monoclinic HfSn$_2$PtS$_8$ (#12), +1.5% biaxial strain in the (100) plane
functional: HSE06 hybrid DFT
average volume per atom: 23.1 A^3/atom

VTaSi (P4/nmm)
functional: HSE06 hybrid DFT
average volume per atom: 15.4 A^3/atom

monoclinic SrMoO$_4$ (strontium molybdate) (#15)
functional: r2SCAN meta-GGA
average volume per atom: 14.5 A^3/atom
measured: SrMoO4 (I41/a): volume = 14.64 Å³/atom (298 K, diffraction)

HfZn3 (P4/mmm)
functional: DFT (PBEsol)
average volume per atom: 15.5 A^3/atom

rhombohedral ordered Sn$_{0.6}$Ge$_{0.1}$Si$_{0.3}$ (#160)
functional: HSE06 hybrid DFT
average volume per atom: 29.0 A^3/atom

Ga4NP2As (Cm)
functional: HSE06 hybrid DFT
average volume per atom: 18.3 A^3/atom

orthorhombic Ca$_2$Rh$_2$Hg (#71)
functional: HISS
average volume per atom: 21.6 A^3/atom

Al2PAs (P-4m2)
functional: PET-MAD-S 1.6+D3(BJ) (machine-learned potential)
average volume per atom: 21.4 A^3/atom

tetragonal ordered CdSn$_{0.5}$Si$_{0.5}$As$_2$ (#121)
functional: DFT-LDA
average volume per atom: 25.2 A^3/atom

monoclinic Al$_2$Te$_3$ (aluminum telluride) (#9)
functional: DFT (PBEsol)
average volume per atom: 31.1 A^3/atom

orthorhombic RhNiCu$_2$ (#25)
functional: r²SCAN+rVV10
average volume per atom: 11.9 A^3/atom

tetragonal ordered LaIn$_{0.5}$Ga$_{0.5}$ (#123)
functional: r²SCAN+D3(BJ)
average volume per atom: 28.3 A^3/atom

wurtzite gallium phosphide
functional: rMS-RPBEl
average volume per atom: 20.8 A^3/atom
measured: GaP (F-43m): volume = 20.24 Å³/atom (diffraction)

trigonal SnHg$_5$Se$_5$Te (#156)
functional: r2SCAN meta-GGA
remark: doubtful
average volume per atom: 24.9 A^3/atom

orthorhombic HfAg (#51)
functional: vdW-DF-cx
average volume per atom: 18.7 A^3/atom

trigonal HfNb$_3$V$_2$N$_6$ (#156)
functional: HSE06 hybrid DFT
average volume per atom: 9.9 A^3/atom